Computed values

Formula; Space group; expt.; Functional; Result
SnV2O5; Pmmn; -; r²SCAN+rVV10; theoretical least direct gap 1.65 eV
Zr6CoAs2; P-62m; -; r²SCAN; "density 7.21 g/cm³; energy above competing phases 11 meV/atom; cohesive energy 5.74 eV/atom; states at Fermi level 0.78 per eV per atom"
Sc2RhAgBi2; P-4m2; -; r²SCAN+rVV10; "density 8.72 g/cm³; energy above competing phases 5 meV/atom; cohesive energy 4.40 eV/atom"
LiBeN; P63/mmc; LiBeN (P21/c): volume = 8.58 Å³/atom (diffraction); r²SCAN+rVV10; volume 7.7 Å³/atom